Formula  Space group  System  Theory  Remark  Result  experiment
cadmium tin phosphide (CdSnP2)  No. 122  on the lattice of ZnSnP2  MACE-MPA-0 (machine-learned potential)  without LO-TO splitting  highest-frequency Γ mode without LO–TO splitting 369 cm-1  -
ordered Sn0.25Si0.75  No. 115  on the lattice of GeSi3  PBEsol  -  lowest zone-center optical phonon frequency (negative if imaginary) 29.44 cm-1  -
intermetallic Cu7Al2Ga2  No. 187  -  MACE-MPA-0 (machine-learned potential)  -  B_0 111 GPa  -
TiMoO4F2  Pmmm  at 2 GPa  PBE  -  average volume per atom 14.3 Å^3/atom  -
Hf3ZrTi2N6  P-1  +1.6% biaxial strain in the (001) plane, other dimensions held  r2SCAN+SOC  -  near-Fermi-level density of states (DOS, window half-width ≈ 0.4 eV) 0.377 states/eV per atom  -
BiSbO2Te2  No. 65  -  RPBE  -  near-Fermi-level density of states (DOS, window half-width ≈ 0.2 eV) 0.363 states/eV per atom  -
HfTiO4  Pc  +0.75% uniaxial strain along [001]  r2SCAN  doubtful  effective mass of electrons 2.69 m0  -
Zr3TiO8  P-4m2  -  GW (G₀W₀@PBE)  -  calculated bandgap 3.83 eV  -
α-Sn  No. 227  -  PBEsol  -  average volume per atom 35.0 Å^3/atom  volume 34.19 Å³/atom (diffraction)
lanthanum yttrium aluminum oxide (La2YAl3O9)  No. 164  -  PBE  -  formation energy from the elements -3.27 eV/atom  -
Zn3SSe2  No. 156  +0.5% uniaxial strain along [1-100]  GLLB-SC  -  effective mass of electrons 0.15 m0  -
YB3O6  Ibam  -1.2% biaxial strain in the (100) plane  r2SCAN  -  effective mass of electrons 0.93 m0  -
intermetallic RuPd  No. 123  -  PBEsol  doubtful: it includes the strain energy of another functional's geometry  formation energy from the elements 0.27 eV/atom  -
SnGe3  P-4m2  -1% biaxial strain in the (100) plane  PBE  -  lowest zone-center optical phonon frequency (negative if imaginary) 57.82 cm-1  -
HfMnPb2Si2  C2/m  on the lattice of NbMnPb2Si2  PBE  -  calculated bandgap 0.00 eV  -
ordered AlAs0.5Sb0.5  No. 160  -0.8% biaxial strain in the (0001) plane  HSE06@PBE  -  calculated E_g^dir 1.006 eV  -
KNbO3  Amm2  -  PBEsol  doubtful  mean NN distance 2.077 Å; min. NN distance for Nb 1.887 Å  -
TaWS3Se  -  freestanding sheet, +2% uniaxial strain in its plane, at right angles to a shortest lattice vector  RPBE  doubtful  work function φ 5.49 eV  -
14H-SiC  -  -1.2% biaxial strain in the (0001) plane  PBE  -  hole effective mass (harmonic mean over directions) 0.750 m0  unstrained SiC (phase not stated): hole mass 1 m_e (mean value)
Bi3As5O12  No. 1  -  LDA  doubtful  hole effective mass (harmonic mean over directions) 2.225 m0  -
GaAs  P63/mmc  -  PBE+D3(BJ)  -  average volume per atom 19.0 Å^3/atom  GaAs (F-43m): volume 22.59 Å³/atom (diffraction)
Ti3Nb2Cr3N8  Pm  +2.4% biaxial strain in the (010) plane  PBEsol  -  a 5.342 Å; b 2.941 Å; c-axis length 9.917 Å; theoretical density 6.476 g cm⁻³; mean NN distance 2.076 Å; shortest Ti–X distance (X in the first shell) 2.071 Å  -
nickel oxide (NiO)  No. 63  -  PBEsol  -  theoretical density 7.019 g cm⁻³; mean NN distance 2.063 Å; a 2.836 Å; b 4.988 Å; c-axis length 4.998 Å; Ni-site bond length averaged over the 4 nearest neighbours 2.068 Å  NiO (Fm-3m): density 6.67 g/cm³ (slightly nickel-deficient)
erbium chromium oxide (ErCr7O12)  No. 204  -  PBE+U  -  a 7.476 Å  -